hexagonal lanthanum(III) oxide, ion: O, by: vacancy, directions: 3 | a learned potential (on structures that it relaxed and DFT didn't) | ML-potential V_O diffusion barrier E_mig for transport in all three directions: 0.90 eV
Mg₃Se₂S [Cmc2₁] | r²SCAN+rVV10 | bulk elastic modulus: 54 GPa
CaLu₂O₄ [Fd3̄m] | r²SCANh | volume: 14.9 Å^3/atom [experiment: CaLu2O4 (Pnma): volume 13.29 Å³/atom (diffraction)]
zirconium oxide [P2₁/m] | DFT-HSE06 | calculated Eg (direct): 5.72 eV [experiment: ZrO2 (monoclinic, P21/c): smallest direct gap 5.3 eV (electron energy loss spectroscopy)]
CaCdZn₂F₈ [I4̄] | DFT-HSE06 | calculated Eg (direct): 6.72 eV
Sc₂As [I4/mmm] | DFT-r2SCAN | density: 4.57 g/cm3 | cohesive energy per atom: 4.72 eV atom⁻¹ | DOS(EF): 0.854 per eV per atom
(010) Sr₉Bi₂Te₆ surface [P2₁/c] | r²SCAN+rVV10 (remark: may be polar) | surface formation energy: 0.70 J/m^2
(110) HfTaSi surface [Pnma] | DFT-r2SCAN | work function: 3.98 eV
Hf₆Ge₇Se₇ [Amm2] | r²SCAN+rVV10 | ΔHf: -0.96 eV atom⁻¹
LiBiTeO6 [P42nm] | r²SCAN+rVV10 | density: 7.02 g/cm3 | formation energy with respect to competing phases: 73 meV/atom | cohesive energy per atom: 3.92 eV atom⁻¹
ordered In₀.₂Al₀.₈N [Cmc2₁] | the study of doping limits (r²SCAN, against HSE06's band edges) | p-type Fermi-level pinning energy above the valence-band maximum: 0.32 eV | depth of the n-type pinning level below the bottom of the conduction band: -0.12 eV | larger of the doping-limit offsets EC − E_lim(n) and E_lim(p) − EV: 0.32 eV
Tl₂HfO₃ [Pnma] | DFT-r2SCAN | elongation ratio of the Wulff shape: 2.67 | degree of flatness of the equilibrium particle shape: 1.07 | largest {hkl} Wulff area fraction: 64 % | average surface energy γ_avg of the Wulff particle: 0.30 J/m^2 | nanoparticle formation energy (size 5 nm): -2.173 eV atom⁻¹ | equilibrium crystal shape (ECS) sphericity Ψ: 0.78